First-principles data

[HSEsol] spinel zinc gallium oxide (Fd-3m, cubic): lattice constant a = 8.263 Å [experiment: a = 8.34 Å (H1_1 (spinel type), diffraction)]
[vdW-DF2] perovskite YTiO3 (Pnma, orthorhombic): lattice constant a = 5.795 Å, lattice constant b = 7.801 Å, lattice constant c = 5.424 Å [experiment: a = 5.672 Å (295 K, X-ray diffraction, on the paper's own axes)]
[r2SCANh] hcp thulium (P6_3/mmc, hexagonal) (remark: 4f moments left out): net moment = 0.68 μB per atom [experiment: saturation moment per atom 7.12 μB (observed saturation moment)]
[SCAN] 9R-barium ruthenium trioxide (R-3m, rhombohedral) (remark: the same as without the splitting, since it is a metal in SCAN): highest phonon at Γ with LO-TO splitting = 641 cm⁻¹
[r2SCAN+D4] niobium iron antimonide (F-43m, cubic): volume = 17.2 Å³ per atom
[GGA-PBEsol] KPb2Cl5 (P21/c) (remark: it relaxed far from the starting structure; the highest polar mode's): TO phonon at Γ = 212 cm⁻¹
[r2SCAN+D4] jacobsite (manganous ferrite): volume = 10.8 Å³ per atom [experiment: volume 10.96 Å³/atom (diffraction)]
[PBE+D3] hauerite (manganese disulphide): bulk modulus = 153 GPa [experiment: bulk modulus 76 GPa (hauerite, powder, isothermal, static compression)]
[r2SCAN+D3] Hg7InS6Cl5 (P-1, triclinic): volume = 25.3 Å³ per atom [experiment: volume 25.02 Å³/atom (293 K, diffraction)]
[OFR2] AuGa2 (Fm-3m, cubic): volume = 18.6 Å³ per atom [experiment: volume 18.57 Å³/atom (diffraction)]
[PBE+D3] NaMgF3 (Pnma): bulk modulus = 72 GPa [experiment: bulk modulus 75.7 GPa (orthorhombic perovskite, 298 K, adiabatic, isotropic average)]
[r2SCAN0] NaSb (P2_1/c, monoclinic): lattice constant a = 6.786 Å, lattice constant b = 6.298 Å, lattice constant c = 12.450 Å, cell angle β = 117.49 degrees [experiment: a = 6.8, b = 6.34, c = 12.48 Å (experimental cell quoted from Crystal Structures 1, on the paper's own axes)]
[B3LYP] rock-salt HfC (Fm-3m): bulk modulus = 235 GPa [experiment: bulk modulus 242 GPa (room-temperature experiment of Brown et al. 1966)]
[BLYP] dodecacalcium hepta-aluminate (I-4, tetragonal) (remark: the highest polar mode's): TO phonon at Γ = 881 cm⁻¹
[MS2] CsCl-type ScPd: energy of formation = -0.87 eV per atom [experiment: formation enthalpy -179 kJ/mol, or -0.926 eV/atom]
[LDA] scheelite-type calcium molybdenum oxide (I4_1/a, tetragonal): isotropic shear modulus = 38.1 GPa, isotropic Young's modulus = 101 GPa, isotropic Poisson's ratio = 0.323, elastic constant C11 = 166 GPa, elastic constant C12 = 81.2 GPa, elastic constant C13 = 55.6 GPa [experiment: shear modulus 39.84 GPa (293 K, Hill average from single-crystal elastic constants), Young's modulus 103 GPa, Poisson's ratio 0.286 (tetragonal, single crystal, 298 K, Hill average of single-crystal constants, adiabatic, ultrasonic pulse), C11 144.7 GPa (single crystal), C12 66 GPa (tetragonal 4/m, single crystal), C13 44.6 GPa (single crystal)]